Within DFT (PBE), MgZn2Se3 (Imm2) (remark: doubtful: it includes the strain energy of another functional's geometry) is found to have a formation energy of -0.88 eV atom⁻¹.
Within MS2, HfTiO4 (I41/a) (remark: doubtful: it includes the strain energy of another functional's geometry) is found to have a formation energy of -3.45 eV atom⁻¹. Measurements on HfTiO4 (orthorhombic alpha-PbO2 type, disordered, Pbcn) find a formation enthalpy of -2034 kJ/mol (powder, 298 K, oxide-melt solution calorimetry with tabulated oxide enthalpies).